Calculated properties

- Bi₈SeS₅ (space group C2/m): rev-vdW-DF2 E_f -0.3 eV atom⁻¹
- In2AlPAs2 (space group P-3m1), (10-10) surface, 6.7 Å film: PET-OMat-S (machine-learned potential) E_surf 0.2 J/m^2
- Li2IrSi3 (space group P63/mmc), (10-10) surface, 8.6 Å film: r²SCAN+SOC electronic DOS in a window of about ±0.2 eV centered on the Fermi energy 0.275 states/eV per atom
- Pt5SSe8Te (space group P3m1), neutral Pt vacancy (site 5 of 5), 45-atom cell: r²SCAN+D3(BJ) mean outward displacement of first-shell atoms from the defect site 0.010 Å, largest host-atom relaxation distance 0.247 Å
- Al₂ZnTe₄ (space group P4̄2m), substitutional indium impurity at the zinc site, 1 in 4: MS1 total spin moment per cell 0.925 μ_B, largest atomic spin magnetic moment 0.209 μ_B
- HgB₂C₈N₈ (space group P3̄m1): rVV10 conduction-band effective mass 1.44 m₀
- (0001)-oriented NiGeO₃ surface (space group R3̄), 9.1 Å film: HISS CBM depth below vacuum 1.6 eV
- PtCa₂Ge₃ (space group P6/mmm), substitutional silicon impurity at the germanium site, 1 in 12: PBEsol ΔE_sub -0.1 eV
- (101̄0)-oriented BiNaK₂ surface (space group P6₃/mmc), 14.8 Å film: r2SCAN E_surf 0.5 J/m^2
- Mg2Zn3S4Se (space group Cm), (010) surface, 3.9 Å film: PBEsol VBM depth below vacuum 6.3 eV
- Zn₅Mn₂, (001)-oriented film, about 10 Å thick ({11-23} on the underlying hexagonal axes), with Fe for the outermost Mn: r2SCAN (remark: doubtful) E_vac − E_F 4.1 eV
- (101)-oriented VTi₄Ge₃ surface (space group I4/mcm), 6.6 Å film: HSE12s E_vac − E_F 3.8 eV
- BiAlTe3 (space group P21/m), (010) surface, 4.1 Å film: r2SCAN (remark: doubtful: it includes the strain energy of another functional's geometry) E_surf 0.2 J/m^2
- Al₆RhBa (space group P4/mmm), substitutional gallium impurity at the aluminum site (next to 5 Al), 1 in 24: r²SCAN+SOC electronic DOS in a window of about ±0.4 eV centered on the Fermi energy 0.359 states/eV per atom
- (101)-oriented AlMn surface (space group I4₁/amd), 13.2 Å film: AM05 E_vac − E_F 3.5 eV
- Pd₅RuNb₂ (space group Pbam), neutral missing palladium atom (site 2 of 3), 32-atom cell, from the pure elements: rSCAN (remark: doubtful: it includes the strain energy of another functional's geometry) formation energy 2.1 eV
- ZnPt₆La₂, (0001)-oriented film, about 12 Å thick (on the ordered crystal's own axes), with Ni for the outermost Pt: r2SCAN electronic DOS in a window of about ±0.2 eV centered on the Fermi energy 0.307 states/eV per atom
- (100)-oriented PdPtZr₆ surface (space group I4/mmm), 9.3 Å film: r2SCAN mean nearest-neighbour distance 2.835 Å, slab thickness d between the centres of the outermost atoms 7.028 Å, shortest interatomic distance d_min 2.710 Å
- Cr2Se2ClI (space group Pmm2), sheet, 1 layer: revTPSS (remark: doubtful) VBM depth below vacuum 6.2 eV
- (0001)-oriented Sn₃Cu₂ surface (space group P6₃/mmc), 18.8 Å film: PBEsol calculated band gap 0.0 eV
- WHfMn₂O₈ (space group Cmmm): PBEsol (remark: not the ground state; without LO-TO splitting) maximum zone-center phonon frequency (no LO-TO splitting) 769 1/cm
- Mg3ZrIr4 (space group P4/mmm), Ru substituting for Ir, 1 in 16: r2SCAN ΔE_sub 1.2 eV
- HfS₃ (space group P2₁/m): r²SCAN+D3(BJ) cell length a 5.104 Å, lattice parameter b 3.595 Å, c-axis length 8.968 Å [measured: a = 5.114, b = 3.608, c = 8.974 Å (monoclinic ZrSe3-type, powder XRD, on the paper's own axes)]
- (001)-oriented IrSiTe surface (space group P2₁/c), 8.7 Å film: LAK (remark: doubtful: it includes the strain energy of another functional's geometry) E_surf 0.9 J/m^2